DFT results

At the r2SCAN meta-GGA level, Ni4GeSi3 (R3) (+0.5% biaxial strain in the (0001) plane) shows a DOS within ~0.2 eV of E$_F$ of 0.315 states/eV per atom, a ΔE vs. the undeformed cell of 0.473 meV atom⁻¹ and a mean in-plane normal stress in the tension-positive convention of 1.331 GPa.

At the HSE06@PBE level, a two-dimensional crystal of boron nitride shows a theoretical bandgap of 5.65 eV.

According to PET-MAD-S 1.6 (machine-learned potential), gold has an average volume per atom of 17.8 Å3/atom. Experiment gives it a volume of 16.88 Å³/atom (293 K, diffraction).

At the GGA-PBEsol level, Ge$_2$NPO (No. 9) (biaxially strained by +1.2% in the (001) plane) shows an average volume per atom of 16.7 Å3/atom.